Calculated properties

MACE-MPA-0 (machine-learned potential) predicts that RhAgCuAl5 [P3m1] has a volume of 15.7 Å³ per atom.
r²SCAN predicts that Ag4CuIn3 [P3m1] (-0.8% (11-20) biaxial strain) has a volume of 18.9 Å³ per atom.
GGA-PBEsol gives SnHg3S4 [I-42m] a volume of 27.2 Å³ per atom.
GGA-PBEsol predicts that Pb3SeTe2 [Cmmm] (P = 2 GPa) has a volume of 27.4 Å³ per atom.
r²SCAN+D3(BJ) gives CH4N2O [Pnma] (remark: doubtful: two programs disagree under rVV10) a volume of 7.9 Å³ per atom.
MACE-MPA-0+D3(BJ) (machine-learned potential) predicts that C22H19NOSe [P1] has a volume of 10.8 Å³ per atom. Measurements on it find a volume of 10.32 Å³/atom (100 K, diffraction).
AM05 gives LaAuO2 [Pnnm] a volume of 16.7 Å³ per atom.
rMS-RPBEl predicts that AuPd2CuSn2 [P3m1] has a volume of 16.9 Å³ per atom.